Computed values

hexagonal Mg₃BN₃ (magnesium boron nitride) (space group P6₃/m, no. 176)
functional: r2SCAN
conduction-band effective mass: 0.33 m_e

tetragonal ordered Zr₂.₅Ti₀.₅Sn (space group I4/mmm, no. 139)
functional: WC
remark: doubtful: it includes the strain energy of another functional's geometry
mixing energy relative to Ti₃Sn and Zr₃Sn in the Pm-3m structure: 17.50 meV per atom

orthorhombic La₂Pt₂Zn (space group Immm, no. 71)
functional: MS-B86bl
remark: doubtful: it includes the strain energy of another functional's geometry
E_form: -0.9 eV atom⁻¹

hexagonal Zr₃Ta₃SiAs₂ (space group P-62m, no. 189)
functional: PBEsol
V/N: 18 Å^3/atom

orthorhombic Ag₂CuAl (space group Pmmm, no. 47)
functional: LDA
E_form: 0.0 eV atom⁻¹

tetragonal GaAs (gallium arsenide) (space group P4₂/mnm, no. 136), +2.4% biaxial strain in the (001) plane
functional: r2SCAN
lowest optical phonon frequency at Γ (imaginary shown as negative): 34.30 cm^-1

hexagonal CrSe (chromium(II) selenide) (space group P6₃/mmc, no. 194)
functional: PBEsol
remark: not the ground state
net magnetic moment μ: 1.7 μB per atom

tetragonal Ba₂AlTaO₆ (barium aluminum tantalate) (space group P4/mmm, no. 123)
functional: r2SCAN
a-axis lattice constant: 4.007 Å
unit-cell edge length c: 8.016 Å
mass density: 7.465 g/cm^3
average distance from each atom to its closest neighbor: 2.134 Å

CuSiSO2 (space group Pmc21)
functional: HSE06+D3(BJ)
remark: doubtful
calculated band gap: 0.6 eV

rhombohedral VS₂ (vanadium disulfide) (space group R-3m, no. 166)
functional: HSE06
remark: not the ground state; doubtful
density of states within about 0.2 eV of the Fermi energy: 0.646 states/eV per atom
mean carrier speed at the Fermi energy: 3.598 10⁵ m/s

trigonal SnGeSi₄ (space group P3m1, no. 156)
functional: PBEsol
a-axis lattice constant: 3.989 Å
unit-cell edge length c: 19.68 Å
mass density: 3.720 g/cm^3
average distance from each atom to its closest neighbor: 2.406 Å

cubic CuLi (space group Pm-3m, no. 221), on the lattice of PdLi
functional: LDA
calculated band gap: 0.0 eV

tetragonal Ag₂CuSi (space group P4/mmm, no. 123)
functional: AM05
calculated band gap: 0.0 eV

orthorhombic K₂PbSb₂ (space group Ibam, no. 72)
functional: HISS
conduction-band effective mass: 0.75 m_e

η-AuSn₄ (space group Ccce, no. 68), +1.6% biaxial strain in the (010) plane, other dimensions held
functional: LDA
density of states within about 0.2 eV of the Fermi energy: 0.483 states/eV per atom

cubic LiRuGa₂ (space group Fm-3m, no. 225)
functional: PBEsol
electron-phonon coupling strength λ: 0.676
conduction-electron mean free path at 300 K: 5.030 nm

tetragonal Ca₁₀CuAg (space group I4/mmm, no. 139)
functional: PBEsol
density of states within about 0.4 eV of the Fermi energy: 1.040 states/eV per atom
isotropic shear modulus μ (Hill approximation): 11.12 GPa
VRH-averaged elastic modulus E: 28.59 GPa
highest zone-center phonon frequency of the computed cell: 185.7 cm^-1
mixing energy relative to Ca₅Ag and Ca₅Cu in the P4/mmm structure: 2.164 meV per atom
VRH Poisson's ratio: 0.285

tetragonal BaCrNiAs₂ (space group I-4m2, no. 119), +1.2% biaxial strain in the (100) plane
functional: PET-OMat-S (machine-learned potential)
lowest optical phonon frequency at Γ (imaginary shown as negative): 78.78 cm^-1

Na2Ga2SeTe3 (space group C2)
functional: PBEsol
static dielectric constant ε0: 11

tetragonal RbK₂H₂F (space group I4/mmm, no. 139)
functional: r2SCAN
conduction-band effective mass: 0.83 m_e

tetragonal InSb (indium antimonide) (space group P4/nmm, no. 129)
functional: LDA
V/N: 27 Å^3/atom
expt.: InSb (F-43m): volume = 34.12 Å³/atom (diffraction)

rhombohedral LaAlCO (space group R-3m, no. 166)
functional: HSE06
mass density: 5.264 g/cm^3
average distance from each atom to its closest neighbor: 2.088 Å
a-axis lattice constant: 3.658 Å
unit-cell edge length c: 31.68 Å
average La-site bond length (6 nearest neighbors): 2.553 Å

tetragonal Ga₃Al₂N₂Sb₃ (space group I-4m2, no. 119)
functional: PET-MAD-S 1.6 (machine-learned potential)
V/N: 20 Å^3/atom

trigonal BaNiZnF₆ (space group P312, no. 149)
functional: PBEsol+U
V/N: 15 Å^3/atom

wolframite-type gallium tantalate
functional: PBEsol
static dielectric constant ε0: 23

MgAl2O4 spinel (space group Fd-3m), +2% uniaxial strain along [110]
functional: LDA
calculated band gap: 5.3 eV

orthorhombic ordered Al₀.₆Ga₀.₄P₀.₂As₀.₈ (space group Imm2, no. 44)
functional: optB88-vdW
V/N: 23 Å^3/atom

tetragonal MnPtNi₂ (space group P4/mmm, no. 123)
functional: r2SCAN
lowest optical phonon frequency at Γ (imaginary shown as negative): 159.8 cm^-1

tetragonal YCoC (space group P4₂/mmc, no. 131)
functional: r2SCAN
a-axis lattice constant: 3.628 Å
unit-cell edge length c: 6.922 Å
mass density: 5.828 g/cm^3
average distance from each atom to its closest neighbor: 2.045 Å
mean Y–neighbor distance (4 nearest neighbors): 2.507 Å
expt.: a = 3.65, c = 6.864 Å

monoclinic Ba₂Sr₃Pt (space group C2/m, no. 12)
functional: PBEsol
remark: doubtful: it relaxed to a cell whose proportions differ from the given one's by over 8%
density of states within about 0.4 eV of the Fermi energy: 1.006 states/eV per atom
highest zone-center phonon frequency of the computed cell: 149.0 cm^-1

monoclinic As₂Te₃ (arsenic telluride) (space group C2/m, no. 12)
functional: r2SCAN+D3(BJ)
calculated band gap: 0.3 eV
expt.: As2Te3 (amorphous): optical gap = 0.83 eV (298 K, from (αħω)^1/2 extrapolation)

orthorhombic ordered Cd₀.₂₅Zn₀.₇₅Te (space group Amm2, no. 38)
functional: r2SCAN
highest zone-center phonon frequency of the computed cell: 175.4 cm^-1